DFT results

Within DFT (r2SCAN), CuNiCo2 (Imm2, #44) is found to have a magnetization M of 1.1 Bohr magnetons per atom.
Within DFT (r2SCAN), BiFeO3 (R3c) (-1.5% biaxial strain in the (0001) plane) (remark: not the ground state) is found to have a magnetization M of 0.9 Bohr magnetons per atom. As measured, BiFeO3 (perovskite) has a saturation moment per atom of 0.01 μB (in a saturating field, 5 K, weak ferromagnetism of canted antiferromagnet, epitaxial film, SQUID magnetometry).
CoFe7 (Im-3m, #229) (+2% biaxial strain in the (001) plane) was studied in DFT (PBEsol), where its magnetization M equals 2.2 Bohr magnetons per atom.
MnFeGe (P63/mmc) (-0.5% biaxial strain in the (0001) plane) was studied in LAK, where its magnetization M equals 1.8 Bohr magnetons per atom.
Within DFT (PBE), LiCoF4 (P21/c) (spins ferromagnetic) is found to have a magnetization M of 0.7 Bohr magnetons per atom.
Within LAK, KCuCl3 (Pm-3m) (on the lattice of KCdCl3) is found to have a magnetization M of 0.2 Bohr magnetons per atom.
Within DFT-LDA, VTaS5 (Pm, #6) (at 1 GPa) is found to have a magnetization M of 0.0 Bohr magnetons per atom.
Within optB88-vdW, FeMnSe2 (P-3m1, #164) (-2.4% uniaxial strain along [0001]) is found to have a magnetization M of 1.2 Bohr magnetons per atom.
Al2CoNb (P4/mmm, #123) (spins ferromagnetic) was studied in DFT (r2SCAN), where its magnetization M equals 0.5 Bohr magnetons per atom.
VMoO5 (vanadyl molybdate) (Amm2, #38) was studied in LAK, where its magnetization M equals 0.1 Bohr magnetons per atom.
CoCuMg14O16 (P4/mmm, #123) (-3% biaxial strain in the (001) plane) was studied in DFT (PBE) (remark: doubtful: a reported test of magnetic order or of stability may not show what is said of it), where its magnetization M equals 0.0 Bohr magnetons per atom.
Within DFT (PBE), NiFe2 (I4/mmm, #139) (-0.8% biaxial strain in the (001) plane) is found to have a magnetization M of 1.9 Bohr magnetons per atom.
Within DFT (PBE), Hf2MoTi (Fm-3m, #225) (remark: doubtful) is found to have a magnetization M of 0.4 Bohr magnetons per atom.
Sr2RuSnO6 (C2/m) (+2% biaxial strain in the (100) plane, other dimensions held) was studied in DFT (PBE), where its magnetization M equals 0.2 Bohr magnetons per atom.
Within DFT (PBE), MgMnTe2 (P-4m2) is found to have a magnetization M of 0.0 Bohr magnetons per atom.
Mn6ZnInC2 (P4/mmm) was studied in DFT (PBEsol), where its magnetization M equals 1.0 Bohr magnetons per atom.
VHfN2 (P4/mmm, #123) (spins ferromagnetic) was studied in DFT (PBEsol) (remark: doubtful), where its magnetization M equals 0.2 Bohr magnetons per atom.
Within DFT (PBEsol), NbHf2TiO8 (P2, #3) (+1.5% uniaxial strain along [010], other dimensions held) is found to have a magnetization M of 0.1 Bohr magnetons per atom.
TaW2ReS8 (P-6m2) was studied in DFT (PBEsol), where its magnetization M equals 0.0 Bohr magnetons per atom.
Within DFT (r2SCAN), a free-standing 2D crystal of NiCuO4 (+3% biaxial strain in its plane) is found to have a magnetization M of 0.2 Bohr magnetons per atom.
CuEuC4 (I4/mmm, #139) was studied in PBE+U, where its magnetization M equals 1.1 Bohr magnetons per atom.
Within DFT-LDA, a free-standing 2D crystal of VOBr (vanadium(III) oxide bromide) (-0.75% biaxial strain in its plane) is found to have a magnetization M of 0.7 Bohr magnetons per atom.
Within vdW-DF2, RuCoNi (P21/m) (+0.5% biaxial strain in the (100) plane) is found to have a magnetization M of 0.5 Bohr magnetons per atom.
Within DFT (PBEsol), Ru2BiTiO6 (R3, #146) (+2% biaxial strain in the (11-20) plane) is found to have a magnetization M of 0.1 Bohr magnetons per atom.
Ni8Fe4As5 (C2/m, #12) was studied in DFT (PBE), where its magnetization M equals 0.0 Bohr magnetons per atom.
Within revPBE, NiPdPtFe (Pmm2, #25) is found to have a magnetization M of 1.1 Bohr magnetons per atom.
NbCrCN (R3m, #160) was studied in optB88-vdW, where its magnetization M equals 0.5 Bohr magnetons per atom.
MoV2NbO6 (R3, #146) was studied in DFT (PBEsol) (remark: doubtful), where its magnetization M equals 0.3 Bohr magnetons per atom.
Within DFT (PBEsol), MoNbMn2O8 (Pm, #6) (remark: doubtful) is found to have a magnetization M of 0.6 Bohr magnetons per atom.
CdCrTe2 (R3m, #160) (on the lattice of CrMnTe2) was studied in DFT (PBE), where its magnetization M equals 1.0 Bohr magnetons per atom.
Within DFT (PBE), stannite Cu2MnSnS4 (I-42m) (+1.5% biaxial strain in the (100) plane, other dimensions held) is found to have a magnetization M of 0.6 Bohr magnetons per atom. In experiments on unstrained Cu2MnSnS4 (I-42m), the saturation moment per atom is 0.5875 μB (in a saturating field, 1.4 K, vibrating-sample magnetometry).
Within DFT (PBE), Sb2TiAlO6 (Pmm2, #25) (at 7.5 GPa) is found to have a magnetization M of 0.0 Bohr magnetons per atom.